Simulation summary

With DD-r2SCANH, we obtain for a neutral thallium-on-sulfur antisite defect (Tl_S) in monoclinic RbTlS [C2/m, No. 12] (36-site supercell) (remark: doubtful) a calculated widest band gap in the vicinity of the Fermi level of 1.575 eV.

With PBEsol0, we obtain for stannite Cu2CdSnSe4 [I-42m, No. 121] (remark: doubtful) a calculated widest band gap in the vicinity of the Fermi level of 1.073 eV. In the lab, it shows a band gap of 0.94 eV (stannite, 300 K, direct, average or recommended value).

With HSE06, we obtain for a platinum-on-silicon substitution (Pt_Si) in pyrite-type SiN2 (25% Pt-doped) a calculated widest band gap in the vicinity of the Fermi level of 3.792 eV and a calculated gap between the highest occupied and lowest unoccupied levels of 3.792 eV.

Calculations on orthorhombic NaBi3O4Br2 [Amm2, No. 38] with HSE06 yield a calculated widest band gap in the vicinity of the Fermi level of 3.222 eV and a calculated gap between the highest occupied and lowest unoccupied levels of 3.222 eV.

Calculations on SnGe3 [C2/m] with r2SCANh yield a calculated widest band gap in the vicinity of the Fermi level of 0.238 eV and a calculated gap between the highest occupied and lowest unoccupied levels of 0.238 eV.

With LDA, we obtain for TeO3 [R-3c] a calculated widest band gap in the vicinity of the Fermi level of 1.195 eV and a calculated gap between the highest occupied and lowest unoccupied levels of 1.195 eV. When it is measured, the band gap is 3.25 eV (VF3-type rhombohedral (phase I, beta-TeO3), powder).

With HSE06, we obtain for a vanadium-on-tin substitution in chalcopyrite-type ZnSnP2 (sublattice concentration 1/8) (remark: doubtful) a calculated widest band gap in the vicinity of the Fermi level of 0.856 eV. As measured, undoped ZnSnP2 (chalcopyrite, I-42d) has a band gap of 1.45 eV.

With PBEsol, we obtain for alpha-Zn3V2O8 a calculated widest band gap in the vicinity of the Fermi level of 2.691 eV and a calculated gap between the highest occupied and lowest unoccupied levels of 2.691 eV. In the lab, it shows a band gap of 2.96 eV (powder, UV-vis absorption edge with integrating sphere).

Calculations on a neutral oxygen vacancy (V_O) (site 2 of 4) in monoclinic MgZn7O8 [C2, No. 5] (32-site supercell) with DD-PBE0 yield a calculated widest band gap in the vicinity of the Fermi level of 3.438 eV and a calculated gap between the highest occupied and lowest unoccupied levels of 3.438 eV.

With B3LYP, we obtain for Sb substituting for P (site 1 of 2) in NaYP2O7 [P21] (1 in 8) a calculated widest band gap in the vicinity of the Fermi level of 5.819 eV and a calculated gap between the highest occupied and lowest unoccupied levels of 5.819 eV.

Calculations on a rhenium-on-mercury substitution (Re_Hg) in wurtz-stannite Cu2HgSiS4 (sublattice concentration 1/4) with GW (G0W0 from r2SCAN) yield a calculated widest band gap in the vicinity of the Fermi level of 0.350 eV and a calculated gap between the highest occupied and lowest unoccupied levels of 0.350 eV.

Calculations on monoclinic MgZrSi2O7 [C2, No. 5] with HSE06 yield a calculated widest band gap in the vicinity of the Fermi level of 6.321 eV and a calculated gap between the highest occupied and lowest unoccupied levels of 6.321 eV.

Calculations on rhombohedral Ga7Te10 [R32, No. 155] with HSE06@PBE yield a calculated widest band gap in the vicinity of the Fermi level of 1.597 eV and a calculated gap between the highest occupied and lowest unoccupied levels of 1.597 eV.

With HSE06, we obtain for In8BiAs9 [Cm] (middle pair) a calculated widest band gap in the vicinity of the Fermi level of 0.465 eV and a calculated gap between the highest occupied and lowest unoccupied levels of 0.465 eV.

Calculations on a neutral native silicon interstitial (Si_i) in orthorhombic SiCl2 [Pnma, No. 62] (24-site supercell) with HSE06+D3(BJ) yield a calculated widest band gap in the vicinity of the Fermi level of 2.405 eV and a calculated gap between the highest occupied and lowest unoccupied levels of 2.405 eV.

Calculations on a neutral aluminum-on-arsenic antisite defect (Al_As) in tetragonal Ga4AlP4As [I-4m2, No. 119] (50-site supercell) with PBEsol (remark: doubtful: the moment doesn't fit the electron count, so bands are partly filled on this k-mesh) yield a calculated widest band gap in the vicinity of the Fermi level of 0.661 eV and a calculated gap between the highest occupied and lowest unoccupied levels of 0.000 eV.

With PBEsol, we obtain for a neutral P vacancy in Al3PAs2 [C2] (48-atom cell) (remark: doubtful: the moment doesn't fit the electron count, so bands are partly filled on this k-mesh) a calculated widest band gap in the vicinity of the Fermi level of 0.475 eV and a calculated gap between the highest occupied and lowest unoccupied levels of 0.000 eV.

With HSE06, we obtain for a neutral Y-on-Na antisite (site 1 of 2) in Na2YScSe4 [P2/m] (32-atom cell) a calculated widest band gap in the vicinity of the Fermi level of 2.125 eV and a calculated gap between the highest occupied and lowest unoccupied levels of 0.000 eV.

Calculations on an ultrathin sheet of W2SnS4Se2 with LAK yield a calculated widest band gap in the vicinity of the Fermi level of 0.741 eV and a calculated gap between the highest occupied and lowest unoccupied levels of 0.741 eV.

Calculations on an indium-on-lead substitution (In_Pb) in monoclinic SrPb2Te3 [C2/m, No. 12] (sublattice concentration 1/10) with HSE06 yield a calculated widest band gap in the vicinity of the Fermi level of 0.924 eV and a calculated gap between the highest occupied and lowest unoccupied levels of 0.000 eV.

Calculations on trigonal CsMnCrF6 [P312, No. 149] with PBEsol yield a calculated widest band gap in the vicinity of the Fermi level of 1.882 eV and a calculated gap between the highest occupied and lowest unoccupied levels of 1.882 eV.

Calculations on an ultrathin sheet of As2Se3 with HSE06 yield a calculated widest band gap in the vicinity of the Fermi level of 1.245 eV and a calculated gap between the highest occupied and lowest unoccupied levels of 1.245 eV.

Calculations on Bi substituting for Sn (site 3 of 3) in PbSnS2 [P1] (1 in 6) with HSE06 (remark: doubtful: this method may have relaxed the cell to another structure than the given one) yield a calculated widest band gap in the vicinity of the Fermi level of 1.032 eV and a calculated gap between the highest occupied and lowest unoccupied levels of 0.000 eV. As measured, undoped PbSnS2 (Pnma) has an optical gap of 1.05 eV.

With AM05, we obtain for Hf substituting for Lu in Lu2Ti2O7 [C2/m] (1 in 6) a calculated widest band gap in the vicinity of the Fermi level of 3.529 eV and a calculated gap between the highest occupied and lowest unoccupied levels of 0.056 eV.

With HSE06, we obtain for a neutral Sn-on-S antisite (site 1 of 3) in Sn3GeS3Se5 [P3m1] (48-atom cell) a calculated widest band gap in the vicinity of the Fermi level of 0.244 eV and a calculated gap between the highest occupied and lowest unoccupied levels of 0.000 eV.

Calculations on a neutral sulfur vacancy (V_S) in rhombohedral Y2CS [R-3m, No. 166] (28-site supercell) with HSE06 yield a calculated widest band gap in the vicinity of the Fermi level of 0.692 eV and a calculated gap between the highest occupied and lowest unoccupied levels of 0.043 eV.

Calculations on an iodine-on-tellurium substitution (I_Te) (next to 1 Ag, 1 In and 2 Mn) in triclinic AgMnInTe3 [P1, No. 1] (sublattice concentration 1/18) with TASK yield a calculated widest band gap in the vicinity of the Fermi level of 0.611 eV and a calculated gap between the highest occupied and lowest unoccupied levels of 0.359 eV.

With HISS, we obtain for BGe5N8 [P1] (far pair) (remark: doubtful: the moment doesn't fit the electron count, so bands are partly filled on this k-mesh) a calculated widest band gap in the vicinity of the Fermi level of 3.104 eV, a calculated gap between the highest occupied and lowest unoccupied levels of 0.000 eV, a total magnetic moment per cell of 1 μ_B and a largest atomic spin magnetic moment of 0.609 μ_B.

With DSH, we obtain for a rhodium-on-strontium substitution (Rh_Sr) (10-fold site) in palmierite-type Sr3V2O8 (sublattice concentration 1/6) a calculated widest band gap in the vicinity of the Fermi level of 4.970 eV, a calculated gap between the highest occupied and lowest unoccupied levels of 4.970 eV and a total magnetic moment per cell of 3 μ_B. In experiments on undoped Sr3V2O8 (rhombohedral, R-3m), the optical gap is 3.85 eV (fundamental absorption boundary, optical absorption).

Calculations on cubic CaSiO3 perovskite [Pm-3m, No. 221] with LMBJ yield a calculated widest band gap in the vicinity of the Fermi level of 5.369 eV and a calculated gap between the highest occupied and lowest unoccupied levels of 5.369 eV.

Calculations on a nitrogen-on-oxygen substitution (N_O) (next to 3 Mg and 1 Zn) in orthorhombic MgZnO2 [Pmc2_1, No. 26] (sublattice concentration 1/16) with MS-PBEl yield a calculated widest band gap in the vicinity of the Fermi level of 0.824 eV and a calculated gap between the highest occupied and lowest unoccupied levels of 0.614 eV. In experiments on MgZnO2 (alloy, P63mc), the band gap is 4.5 eV (film).

With PBEsol0, we obtain for a neutral aluminum-on-gallium antisite defect (Al_Ga) (next to 3 N and 1 P) in trigonal Ga3AlNP3 [P3m1, No. 156] (32-site supercell) a calculated widest band gap in the vicinity of the Fermi level of 1.058 eV and a calculated gap between the highest occupied and lowest unoccupied levels of 1.058 eV.